Calculated properties

With DFT (PBEsol), we obtain for the (110) facet of tetragonal ordered Hf0.5Ti0.5N in P4/mmm (8.7 Å slab) (remark: doubtful: it includes the strain energy of another functional's geometry) a surface energy per unit area of 1.6 J/m2.
With PBE+U, we obtain for orthorhombic ordered Hf0.25Zr0.25Ti0.5O2 in Imm2 a calculated band gap Eg of 2.6 eV.
With PBE+D3(BJ), we obtain for a sheet of SnCuO2 in P4mm (3 layers) an energy of cleavage of 0.4 J/m2.
Calculations on the point defect Cu(Ge)× in tetragonal CuInGeS4 in I-4 (35-atom supercell, referenced to the pure elements) with SevenNet-l3i5+D3(BJ) (machine-learned potential) yield an E_f of 2.2 eV.
With PBE+D3(BJ), we obtain for the point defect Sb(Mo) in hexagonal TaMoS2Se2 in P-6m2 ((0001) biaxial strain ε∥ = -3% (ordered-cell indexing), 1 of 4 sublattice sites) a unit-cell edge length a of 3.186 angstrom, a unit-cell parameter c of 12.40 angstrom, an average bond length at the dopant site (6 nearest neighbors) of 2.523 angstrom and a ΔV_atom/V_atom of -0.609 %.
As measured, In2S3 (β, I41/amd) has a smallest direct gap of 2.03 eV (300 K, optical). Calculations on corundum-type In2S3 with DFT (PBE) yield a calculated Eg (direct) of 0.815 eV.
With DFT (PBEsol), we obtain for Bi substituting for Ti (site 1 of 2) in ZrTi3O8 in Cmmm (1 in 6) a calculated HOMO-LUMO gap of 0.000 eV.
Calculations on a neutral Sr vacancy in SrTiO3 in Amm2 (30-atom cell, from the pure elements) with MACE-MPA-0+D3(BJ) (machine-learned potential) yield an E_f of 8.8 eV.
Calculations on tetragonal yttrium iron silicide YFe2Si2 in I4/mmm with r2SCAN meta-GGA yield an electronic DOS in a window of about ±0.2 eV centered on the Fermi energy of 0.825 states/eV per atom.
Calculations on the (100) facet of orthorhombic SiWO4 in Cmmm (12.7 Å slab) with DFT-LDA (remark: doubtful: it includes the strain energy of another functional's geometry) yield a surface energy per unit area of 1.8 J/m2.
Calculations on N substituting for O (next to 3 Sn) in HfSnO4 in P-3m1 (1 in 16) with DFT (PBEsol) yield a total spin moment per cell of 1 Bohr magnetons and a largest on-site spin moment of 0.683 Bohr magnetons.
With PBE+D3(BJ), we obtain for the point defect v(S)× (next to 3 Nb) in hexagonal molybdenum niobium sulfide MoNbS4 in P-6m2 (24-site supercell) a mean radial shift ⟨Δr⟩ of the defect's first neighbours (negative if inward) of 0.126 angstrom and a greatest distance moved by any host atom of 0.271 angstrom.
Experiment gives undoped CuInSSe (I-42d) a band gap of 1.25 eV (powder, diffuse reflectance). Calculations on the point defect v(Cu)× in orthorhombic CuInSSe in Pmm2 (32-site supercell) with PBE+D3 yield a calculated maximum gap around the Fermi energy of 0.264 eV and a calculated HOMO-LUMO gap of 0.000 eV.
Calculations on orthorhombic Ag-Cu-Sn compound Ag2CuSn in Pmn2_1 with DFT (PBEsol) (remark: doubtful: it includes the strain energy of another functional's geometry) yield a formation energy of 0.1 eV atom⁻¹.
With AM05, we obtain for the (100) surface of Y2Ni2Al in Immm (8.3 Å film) a surface energy per unit area of 1.7 J/m2.
With DFT-LDA, we obtain for the (10-10) facet of NiAs-type SnCu (14.1 Å slab) an E_vac − EF of 4.6 eV.